With B3LYP, we obtain for KYbSiS4 (space group P21) a formation energy from the elements of -1.44 eV atom⁻¹.
Calculations on Pd2Ga (space group Pnma) with BEEF-vdW, with its ensemble's spread yield a formation energy from the elements of -0.60 eV atom⁻¹. In experiments on it, the formation enthalpy is -193 kJ/mol, or -0.667 eV per atom (give or take 0.021, by high-temperature direct synthesis calorimetry).
Calculations on BaV₆O₁₁ (space group No. 194) with SCAN yield a formation energy from the elements of -2.82 eV atom⁻¹.
Calculations on Pd2ZrGa (space group Fm-3m) with LDA yield a formation energy from the elements of -0.76 eV atom⁻¹.
Calculations on scheelite-type CaMoO4 (space group I41/a) with HSE06 yield a formation energy from the elements of -2.55 eV atom⁻¹. Measurements on it find a formation enthalpy of -1541.4 kJ/mol (single crystal, 298 K).
With rev-vdW-DF2, we obtain for AgSbO₃ (space group No. 227) a formation energy from the elements of -1.04 eV atom⁻¹.
With PBEsol, we obtain for chalcanthite (CuSO₄·5H₂O) a formation energy from the elements of -1.13 eV atom⁻¹. Experimentally, it has a formation enthalpy of -2279.7 kJ/mol for CuSO4(H2O)5.
With r2SCAN+rVV10, we obtain for cubic Laves phase ScCo₂ a formation energy from the elements of -0.27 eV atom⁻¹. Experiment gives it a formation enthalpy of -97.5 kJ/mol, or -0.337 eV per atom (give or take 0.022, by direct synthesis calorimetry).
Calculations on Ti₂SnC MAX phase with HSE06, corrected for spin-orbit coupling yield a formation energy from the elements of -0.81 eV atom⁻¹.
Calculations on B1 KBr with PBEsol yield a formation energy from the elements of -1.74 eV atom⁻¹. As measured, it has a formation enthalpy of -94.12 kcal/mol, or -2.041 eV/atom (NaCl type, 298 K).
With LAK, we obtain for Sr(NO₃)₂ (space group No. 205) a formation energy from the elements of -1.19 eV atom⁻¹. Experiment gives Sr(NO3)2 (Pa-3) a formation enthalpy of -975.9 kJ/mol (298 K).
With revPBE+D3, we obtain for α-Sb₅O₇I a formation energy from the elements of -1.15 eV atom⁻¹.
With r2SCAN0, we obtain for BaTm₂CuO₅ (space group No. 62) a formation energy from the elements of -3.13 eV atom⁻¹.
With PET-MAD (a learned potential that was trained on r2SCAN), at its own relaxed structure and not DFT's, we obtain for rhombohedral Bi2Se3 (space group R-3m) a formation energy from the elements of -0.44 eV atom⁻¹. Measurements on Bi2Se3 (R-3m) find a formation enthalpy of -139.6 kJ/mol (powder, 298 K, EMF of concentration cells).
With PBE+D3, we obtain for tetragonal Heusler Rh₂FeSn a formation energy from the elements of -0.31 eV atom⁻¹.
Calculations on LuNiSi₃ (space group No. 65) with RPBE yield a formation energy from the elements of -0.61 eV atom⁻¹.
With PBE0, we obtain for CsIO₃ (space group No. 160) a formation energy from the elements of -0.88 eV atom⁻¹. When CsIO3 (phase not stated) is measured, the formation enthalpy is -525.9 kJ/mol, or -1.09 eV/atom (298 K).
Calculations on cubic Y₂O₃ (space group No. 206) with MS2 yield a formation energy from the elements of -3.68 eV atom⁻¹. As measured, it has a formation enthalpy of -1905 kJ/mol (cubic, 298 K).
Calculations on tetragonal TlInSe₂ (space group No. 140) with optB88-vdW yield a formation energy from the elements of -0.54 eV atom⁻¹.
With r2SCAN, we obtain for Na₂SO₄-V a formation energy from the elements of -1.97 eV atom⁻¹. Experiment gives it a formation enthalpy of -1384.5 kJ/mol (298 K).
Calculations on Tl₄CdI₆ (space group No. 128) with HSE06+D3 yield a formation energy from the elements of -0.70 eV atom⁻¹.
With revPBE, we obtain for tremolite Ca₂Mg₅Si₈O₂₂(OH)₂ a formation energy from the elements of -2.59 eV atom⁻¹. Experimentally, Ca2Mg5Si8O22(OH)2 (C2/m) has a formation enthalpy of -3.1101 eV/atom (tremolite, 298.15 K).
Calculations on CeTe₃ (space group No. 63) with r2SCAN+D4 yield a formation energy from the elements of -1.19 eV atom⁻¹.
Calculations on LaNi (space group No. 63) with vdW-DF3-opt2 yield a formation energy from the elements of -0.36 eV atom⁻¹. Experiment gives it a formation enthalpy of -49.6 kJ/mol (CrB type).